Benchmark for LiSrSb (Pnma)

Volume. In the lab it is 27.29 Å³/atom (diffraction). Calculations give 26.48 Å³/atom with PET-OMAD-S (machine-learned potential), 26.86 Å³/atom with r²SCAN+D3, 25.62 Å³/atom with LDA, 26.62 Å³/atom with HSEsol, 27.46 Å³/atom with r²SCANh, 27.14 Å³/atom with r²SCAN+rVV10, 27.67 Å³/atom with PBE, 27.53 Å³/atom with r2SCAN, 27.36 Å³/atom with HSE06, 25.34 Å³/atom with HSE06+D3 and 26.87 Å³/atom with optB86b-vdW.